DFT results

ZnCdSe2O6 (P21/c) was studied in DFT-HSE06 (remark: doubtful: it includes the strain energy of another functional's geometry), where its excess enthalpy over a mechanical mixture of Pnma CdSeO3 and Pnma ZnSeO3 equals 2.680 meV atom⁻¹.
Ca2NI (R-3m) was studied in DFT-PBEsol, where its unit cell dimension a equals 3.757 Å, its c-axis length equals 21.61 Å, its density ρ equals 4.169 g cm⁻³, its average nearest-neighbor distance equals 2.666 Å and its minimum atomic pair distance r_min equals 2.474 Å. In experiments on it, a = 3.809, c = 21.795 Å.